Computed values

Calculations on Zr2TiRh (P4/mmm) with AM05 yield a cell volume per atom of 18.2 Å³/atom.
With rev-vdW-DF2, we obtain for Ag2SnSe3 (Imm2) a ΔEf of -0.17 eV per atom.
With r2SCAN, we obtain for CaSbNO2 (Ima2) (fixed SrSbNO2 cell) a minimum optical phonon frequency ω_min at the Γ point (imaginary modes negative) of -156.7 cm-1.
Calculations on Pt2Si (I4/mmm) (under biaxial strain of -2.4% in the (100) plane) with BLYP (remark: without LO-TO splitting) yield a highest phonon wavenumber at q = 0 (without LO–TO splitting) of 304 cm-1.
With PBEsol, we obtain for TiSiO4 (I41/a) (on the lattice of ZrSiO4) a calculated band gap Eg of 2.32 eV.
Calculations on Cr3V (Fm-3m) with HSE06 yield a DOS near EF (about ±0.2 eV) of 0.425 states/eV per atom and a ⟨vF⟩ of 6.853 10⁵ m/s.
Calculations on AuPd2Sc3 (P4/mmm) (fixed Sc3Pd2Cu cell) with HSE03 yield a DOS near EF (about ±0.2 eV) of 0.524 states/eV per atom.
Calculations on SnPb3S4 (R-3m) with GW (G0W0@r2SCAN) yield a calculated lowest direct bandgap of 0.547 eV.
With PBEsol, we obtain for AlKSeTe (I212121) a minimum optical phonon frequency ω_min at the Γ point (imaginary modes negative) of 39.03 cm-1, a mean electronic dielectric constant ε∞ of 5.239 and a polarization-averaged long-wavelength refractive index of 2.289.
Calculations on ZnIr3Sc2 (P-3m1) with PBEsol yield a DOS near EF (about ±0.2 eV) of 0.318 states/eV per atom, a Voigt–Reuss–Hill shear modulus of 78.38 GPa, a Young's modulus (Voigt–Reuss–Hill average) of 207.3 GPa, a c11 of 314.5 GPa, a c12 of 141.8 GPa and a c13 of 128.0 GPa.
With r2SCAN+rVV10, we obtain for ZnCd2Te3 (Cmc21) a calculated lowest direct bandgap of 1.268 eV.
With PBEsol, we obtain for SnGe (F-43m) (+3% biaxial strain in the (001) plane) a DOS near EF (about ±0.2 eV) of 0.075 states/eV per atom, a strain energy of 12.30 meV atom⁻¹ and an average of the two in-plane principal stresses (tension taken as positive) of 2.179 GPa.
With PBEsol, we obtain for Mg2Co3In (Cmmm) a theoretical density of 6.875 g/cm³, an average nearest-neighbor distance ⟨dNN⟩ of 2.597 Å, a unit-cell edge length a of 4.233 Å, a unit-cell parameter b of 12.71 Å, a lattice parameter c of 3.054 Å and an average distance from the Co site to its 8 nearest neighbors of 2.611 Å.
In the lab, unstrained LiO (P63/mmc) shows an optical gap of 3.0 eV (powder, 295 K, UV/Vis diffuse reflectance). Calculations on LiO (C2/m) (-1.2% [010] uniaxial strain) with SCAN yield a calculated band gap Eg of 3.14 eV.
With r2SCAN+SOC, we obtain for V2CGa (R-3m) a ΔEf of -0.54 eV per atom.
With PBEsol, we obtain for Zr4AlC2Sb (P-6m2) (remark: without LO-TO splitting) a highest phonon wavenumber at q = 0 (without LO–TO splitting) of 571 cm-1.
With PET-OMat-S (machine-learned potential), we obtain for Al4InP4As (R3m) a cell volume per atom of 22.4 Å³/atom.
Calculations on CoVGe (P63/mmc) (under biaxial strain of -2.4% in the (0001) plane, other dimensions fixed) with AM05 yield a strain energy of 26.26 meV atom⁻¹ and an average of the two in-plane principal stresses (tension taken as positive) of -15.25 GPa.
Calculations on BaRaSe2 (R-3m) with PET-MAD-S 1.6 (machine-learned potential) (remark: without LO-TO splitting) yield a highest phonon wavenumber at q = 0 (without LO–TO splitting) of 139 cm-1.
With r2SCAN+D4, we obtain for C4O6 (P21/c) (at 4 gigapascals) a cell volume per atom of 9.5 Å³/atom.
Calculations on SnMoW6 (Pm-3) with PBEsol (remark: without LO-TO splitting) yield a highest phonon wavenumber at q = 0 (without LO–TO splitting) of 235 cm-1.
Calculations on InGaAl2N4 (R3m) with SCAN+rVV10 yield a cell volume per atom of 11.8 Å³/atom.
With PBEsol+DMFT, we obtain for RuLa2C (Immm) a largest long-lived d-shell local moment in the paramagnetic state of 0.158 μ_B, a largest unscreened (instantaneous) d-shell local moment of 1.551 μ_B and a quasiparticle mass enhancement of 1.107.
With PET-OMat-S (machine-learned potential), we obtain for Ga2Ag3Ca (P6/mmm) a B0 of 67 GPa.
With PBEsol, we obtain for AlIrHfMg (F-43m) a cell volume per atom of 16.5 Å³/atom.
With PBEsol, we obtain for PtW (Pmma) (remark: without LO-TO splitting) a highest phonon wavenumber at q = 0 (without LO–TO splitting) of 187 cm-1.
With EV93, we obtain for Si2CN4 (Aea2) (under biaxial strain of -1% in the (001) plane) a mean electronic dielectric constant ε∞ of 3.400 and a polarization-averaged long-wavelength refractive index of 1.844.
Calculations on Mo3Ag (Immm) with SG4 yield a DOS near EF (about ±0.2 eV) of 0.785 states/eV per atom and a ⟨vF⟩ of 4.019 10⁵ m/s.
Calculations on AuBa2Sb (Fm-3m) with SCAN (remark: doubtful: it includes the strain energy of another functional's geometry) yield a ΔEf of -1.10 eV per atom.
With rev-vdW-DF2, we obtain for Sr2PtAl (R3m) (+2% uniaxial strain along [11-20], other dimensions held) a DOS near EF (about ±0.2 eV) of 0.822 states/eV per atom and a ⟨vF⟩ of 4.150 10⁵ m/s.
Calculations on Tl2Lu2SSe3 (P3m1) with PBEsol yield a cell volume per atom of 26.0 Å³/atom.
Calculations on Ni2Ag3 (R-3m) with r2SCAN yield a net magnetization of 0.18 Bohr magnetons per atom.